First-principles data

DFT (PBEsol) run on francisite (BiCu₃O₂(SeO₃)₂Cl), lattice parameters and atomic positions from r2SCAN+rVV10 (remark: on the structure from r²SCAN+rVV10, of the electrons alone, at long wavelengths) finished: optical refractive index = 2.54, birefringence = 0.370
revPBE run on CoBr2 [P-3m1] (remark: it relaxed far from the starting structure; of the electrons alone, at long wavelengths) finished: optical refractive index = 2.06, birefringence = 0.829
PBE0 run on rhombohedral neodymium aluminate (remark: of the electrons alone, at long wavelengths) finished: optical refractive index = 2.01, birefringence = 0.0268
r²SCAN0 run on geikielite (magnesium titanate) (remark: of the electrons alone, at long wavelengths) finished: optical refractive index = 1.98, birefringence = 0.217 [experiment: refractive index 2.19 (geikielite (hexagonal), mean index)]
HSE06 hybrid DFT run on K2Mo2O7 [P-1] (remark: of the electrons alone, at long wavelengths) finished: optical refractive index = 1.70, birefringence = 0.183
r²SCAN with independent particles and r²SCAN's gap, at long wavelengths run on tetragonal zinc fluoride, structure relaxed at the r²SCAN level finished: optical refractive index = 1.55, birefringence = 0.0272 [experiment: refractive index 1.497 (rutile, single crystal)]
r2SCAN meta-GGA run on CdSb [Pbca] (remark: of the electrons alone, at long wavelengths) finished: optical refractive index = 4.55, birefringence = 0.187 [experiment: refractive index 4.46 (single crystal, along b, polarised mid-infrared interference fringes)]
B3LYP run on alpha-lithium orthoborate (remark: of the electrons alone, at long wavelengths) finished: optical refractive index = 1.57, birefringence = 0.0748
r2SCAN meta-GGA run on Ca₂ZnSi₂O₇ [P4̄2₁m] (remark: of the electrons alone, at long wavelengths) finished: optical refractive index = 1.69, birefringence = 0.00890 [experiment: refractive index 1.6718 (hardystonite, at 589 nm, in the basal plane)]
DFT (PBE) run on rock-salt calcium oxide [Fm3̄m] (remark: of the electrons alone, at long wavelengths) finished: optical refractive index = 1.95, birefringence = 0.000 [experiment: refractive index 1.837 (cubic, 293 K)]
DFT-LDA run on layered perovskite neodymium dititanate (remark: of the electrons alone, at long wavelengths) finished: optical refractive index = 2.38, birefringence = 0.109
DFT (PBE) run on scheelite-type barium tungstate [I4₁/a] (remark: of the electrons alone, at long wavelengths) finished: optical refractive index = 1.84, birefringence = 0.00192 [experiment: refractive index 1.84]